C4H4N6O5 [P21/c] by HSE06+D3 => cell length a 5.672 Å, b lattice parameter 15.87 Å, cell parameter along the c axis 9.198 Å, crystallographic density D_x 1.943 g/cm^3, average nearest-neighbor distance 1.186 Å, conventional unit cell angle β 116.8 deg [measured: a = 5.716 Å (X-ray diffraction, on the paper's own axes)]
rhombohedral Ga₃In₂P₂Sb₃ [R3m] by r2SCAN meta-GGA => cell length a 4.270 Å, cell parameter along the c axis 52.56 Å, crystallographic density D_x 5.199 g/cm^3, average nearest-neighbor distance 2.566 Å
tetragonal Cd₅SeTe₄ [I4̄m2] by HSE06 hybrid DFT => cell length a 4.586 Å, cell parameter along the c axis 32.33 Å, crystallographic density D_x 5.625 g/cm^3, average nearest-neighbor distance 2.793 Å
trigonal Zn₂MgO₃ [P3̄m1], biaxially strained by +0.8% in the (0001) plane by HSE06 hybrid DFT => cell length a 3.035 Å, cell parameter along the c axis 14.68 Å, crystallographic density D_x 5.760 g/cm^3, average nearest-neighbor distance 2.132 Å, shortest bond length from Zn to its first coordination sphere 2.144 Å, largest Zn–ligand distance in the first coordination shell 2.152 Å
tetragonal In₂AgLiSe₄ [I4̄] by HSE06 hybrid DFT => cell length a 6.091 Å, cell parameter along the c axis 11.78 Å, crystallographic density D_x 5.017 g/cm^3, average nearest-neighbor distance 2.589 Å, shortest bond length from In to its first coordination sphere 2.598 Å, largest In–ligand distance in the first coordination shell 2.601 Å
trigonal Mo₂Nb₂CN₃ [P3m1] by r2SCAN meta-GGA => cell length a 2.922 Å, cell parameter along the c axis 11.50 Å, crystallographic density D_x 8.431 g/cm^3, average nearest-neighbor distance 2.181 Å, shortest bond length from N to its first coordination sphere 2.148 Å, largest N–ligand distance in the first coordination shell 2.315 Å
trigonal SnMgCa₂BaSiO₈ [P3] by r2SCAN meta-GGA => cell length a 5.560 Å, cell parameter along the c axis 7.046 Å, crystallographic density D_x 4.546 g/cm^3, average nearest-neighbor distance 1.936 Å
BaSrZr2As4O16 [C2/m] by r2SCAN meta-GGA => cell length a 17.39 Å, b lattice parameter 5.611 Å, cell parameter along the c axis 8.538 Å, crystallographic density D_x 4.287 g/cm^3, average nearest-neighbor distance 1.800 Å, conventional unit cell angle β 116.4 deg
tetragonal Fe₁₂La [I4/mmm] by r2SCAN meta-GGA => cell length a 8.651 Å, cell parameter along the c axis 4.755 Å, crystallographic density D_x 7.550 g/cm^3, average nearest-neighbor distance 2.477 Å
Ta8Nb3 [C2/m] by r2SCAN meta-GGA => cell length a 15.54 Å, b lattice parameter 4.662 Å, cell parameter along the c axis 5.489 Å, crystallographic density D_x 14.42 g/cm^3, average nearest-neighbor distance 2.839 Å, conventional unit cell angle β 90.20 deg
Sn4CSi3 [Amm2], -1% biaxial strain in the (001) plane by r2SCAN meta-GGA => cell length a 4.030 Å, b lattice parameter 8.146 Å, cell parameter along the c axis 11.71 Å, crystallographic density D_x 4.936 g/cm^3, average nearest-neighbor distance 2.315 Å, shortest bond length from C to its first coordination sphere 2.243 Å
tetragonal Cu₂AgSbS₄ [I4̄2m] by r2SCAN meta-GGA => cell length a 5.575 Å, cell parameter along the c axis 10.72 Å, crystallographic density D_x 4.835 g/cm^3, average nearest-neighbor distance 2.344 Å
monoclinic AlZn₂Au₈ [C2/m], biaxially strained by -2% in the (100) plane by r2SCAN meta-GGA => cell length a 14.94 Å, b lattice parameter 4.046 Å, cell parameter along the c axis 6.295 Å, crystallographic density D_x 15.68 g/cm^3, average nearest-neighbor distance 2.659 Å, shortest bond length from Al to its first coordination sphere 2.646 Å
triclinic C₄H₅NO₄S [P1̄] by rVV10 => cell length a 6.324 Å, b lattice parameter 7.315 Å, cell parameter along the c axis 7.550 Å, crystallographic density D_x 1.820 g/cm^3, average nearest-neighbor distance 1.217 Å [measured: a = 6.331, b = 7.472, c = 7.715 Å (150 K, X-ray diffraction, on the paper's own axes)]
tetragonal IrRu₂Ti₃ [I4/mmm], biaxially strained by +1.2% in the (001) plane by r2SCAN meta-GGA => cell length a 4.403 Å, cell parameter along the c axis 18.28 Å, crystallographic density D_x 10.08 g/cm^3, average nearest-neighbor distance 2.670 Å, shortest bond length from Ti to its first coordination sphere 2.665 Å, largest Ti–ligand distance in the first coordination shell 3.114 Å
trigonal SnHfSe₂Te₂ [P3m1], at 3 gigapascals by r²SCAN+D3(BJ) => cell length a 3.843 Å, cell parameter along the c axis 24.80 Å, crystallographic density D_x 7.437 g/cm^3, average nearest-neighbor distance 2.762 Å, shortest bond length from Hf to its first coordination sphere 2.672 Å, largest Hf–ligand distance in the first coordination shell 2.845 Å
trigonal TiNi [P31m], +2% [0001] uniaxial strain by GGA-PBEsol => cell length a 7.108 Å, cell parameter along the c axis 5.391 Å, crystallographic density D_x 6.751 g/cm^3, average nearest-neighbor distance 2.453 Å, shortest bond length from Ni to its first coordination sphere 2.402 Å, largest Ni–ligand distance in the first coordination shell 2.990 Å [measured: unstrained TiNi (austenite, Pm-3m): density 6.45 g/cm³ (typical value for wire)]
BaLa2FeS5 [I4/mcm], spins ferromagnetic by r2SCAN meta-GGA => cell length a 8.012 Å, cell parameter along the c axis 13.52 Å, crystallographic density D_x 4.833 g/cm^3, average nearest-neighbor distance 2.599 Å
La4RuAg2 [C2/m], at 6 GPa by r2SCAN meta-GGA (remark: doubtful: two programs disagree under PBEsol) => cell length a 11.07 Å
C6H12N4O8Si [P-1] by rVV10 => cell length a 6.991 Å, b lattice parameter 7.309 Å, cell parameter along the c axis 12.35 Å, crystallographic density D_x 1.615 g/cm^3, average nearest-neighbor distance 1.174 Å [measured: a = 7.224, b = 7.411, c = 12.281 Å (single crystal, 173 K, single-crystal X-ray diffraction, on the paper's own axes)]
orthorhombic Nb₂NiO₆ [Cmmm] by HSE06 hybrid DFT (remark: not the ground state) => cell length a 6.567 Å, b lattice parameter 6.682 Å, cell parameter along the c axis 9.244 Å, crystallographic density D_x 5.575 g/cm^3, average nearest-neighbor distance 1.937 Å
Zr2TiSe3Te3 [P3m1], at 4.5 GPa by r²SCAN+D3(BJ) => cell length a 3.710 Å, cell parameter along the c axis 18.27 Å, crystallographic density D_x 6.480 g/cm^3, average nearest-neighbor distance 2.703 Å, shortest bond length from Zr to its first coordination sphere 2.644 Å, largest Zr–ligand distance in the first coordination shell 2.858 Å
orthorhombic HfScNO₂ [Imma], at 2.5 gigapascals by r2SCAN meta-GGA => cell length a 5.584 Å, b lattice parameter 8.013 Å, cell parameter along the c axis 5.354 Å, crystallographic density D_x 7.470 g/cm^3, average nearest-neighbor distance 2.039 Å, average nearest-neighbor distance at the 5-coordinate Sc site 2.201 Å
CoPtO4 [I41md], no spin by r2SCAN meta-GGA => cell length a 6.241 Å, cell parameter along the c axis 6.015 Å, crystallographic density D_x 9.016 g/cm^3, average nearest-neighbor distance 1.889 Å
tetragonal Ga₅NiCoRu₃ [P4mm], at 8 gigapascals by GGA-PBEsol => cell length a 2.930 Å, cell parameter along the c axis 14.30 Å, crystallographic density D_x 10.40 g/cm^3, average nearest-neighbor distance 2.502 Å, mean first-shell distance at the Ga site 2.661 Å
cubic NbKO₃, at 16 gigapascals by HSE06 hybrid DFT => cell length a 3.892 Å, crystallographic density D_x 5.071 g/cm^3, average nearest-neighbor distance 2.107 Å, shortest bond length from K to its first coordination sphere 2.752 Å, largest K–ligand distance in the first coordination shell 2.752 Å, (V − V_0)/V_0 -6.596 % [measured: NbKO3 (cubic perovskite, Pm-3m) at ambient pressure: a = 4.007 Å, density 4.634 g/cm³ (calculated from crystal structure)]
rhombohedral Mo₃Ti [R3̄m] by r2SCAN meta-GGA => cell length a 8.819 Å, cell parameter along the c axis 2.791 Å, crystallographic density D_x 8.895 g/cm^3, average nearest-neighbor distance 2.711 Å, shortest bond length from Mo to its first coordination sphere 2.711 Å, largest Mo–ligand distance in the first coordination shell 2.791 Å
CoPd7 [I4/mmm] by GGA-PBEsol => cell length a 3.833 Å, cell parameter along the c axis 15.39 Å, crystallographic density D_x 11.81 g/cm^3, average nearest-neighbor distance 2.679 Å
C4H4N8O2 [P21/c], at 3 GPa by r²SCAN+D3(BJ) => cell length a 7.405 Å, b lattice parameter 6.162 Å, cell parameter along the c axis 7.392 Å, crystallographic density D_x 2.071 g/cm^3, average nearest-neighbor distance 1.168 Å, shortest bond length from C to its first coordination sphere 1.072 Å [measured: C4H4N8O2 (P21/c): a = 7.581, b = 6.325, c = 7.891 Å (single crystal, 153 K, single-crystal X-ray diffraction, on the paper's own axes)]
orthorhombic CTe₂ [Pbcn], at 0.5 gigapascals by r²SCAN+D3(BJ) => cell length a 6.400 Å, b lattice parameter 8.180 Å, cell parameter along the c axis 7.530 Å, crystallographic density D_x 4.503 g/cm^3, average nearest-neighbor distance 1.904 Å, shortest bond length from C to its first coordination sphere 1.904 Å
trigonal Ge₄Si₇C [P3m1], biaxially strained by +0.75% in the (0001) plane by r2SCAN meta-GGA => cell length a 3.818 Å, cell parameter along the c axis 18.60 Å, crystallographic density D_x 3.529 g/cm^3, average nearest-neighbor distance 2.289 Å, shortest bond length from C to its first coordination sphere 2.015 Å, largest C–ligand distance in the first coordination shell 2.271 Å
monoclinic Al₄CuRu [C2/m], +1.5% [100] uniaxial strain by r2SCAN meta-GGA => cell length a 9.019 Å, b lattice parameter 3.153 Å, cell parameter along the c axis 6.251 Å, crystallographic density D_x 5.436 g/cm^3, average nearest-neighbor distance 2.576 Å, shortest bond length from Cu to its first coordination sphere 2.563 Å